Calculations on Rb4PbP2Se8 (Ibam) with r2SCAN+rVV10 yield a V/N of 30.7 Å3/atom. Calculations on Sr2NiRh3Sn4 (P-4m2) with DFT-r2SCAN yield a V/N of 22.0 Å3/atom. With r2SCAN+rVV10, we obtain for Ba4PdPtI2 (P2/m) a V/N of 38.5 Å3/atom. Calculations on Cs3Ru2Cl9 (P63/mmc) with r2SCAN+rVV10 yield a V/N of 27.6 Å3/atom. In experiments on Cs3Ru2Cl9 (P63/mmc), the volume is 28.31 Å³/atom (diffraction). Calculations on CoRhIO6 (P-31c) with DFT-r2SCAN yield a V/N of 11.0 Å3/atom. Calculations on Rb2AgPa2Se6 (C2/m) with r2SCAN+rVV10 yield a V/N of 32.3 Å3/atom. Calculations on K3Sc2PaS6 (C2/m) with DFT-r2SCAN yield a V/N of 24.3 Å3/atom. With r2SCAN+U+rVV10, we obtain for SrNi2Te3O8Cl2 (P21/c) a V/N of 16.7 Å3/atom.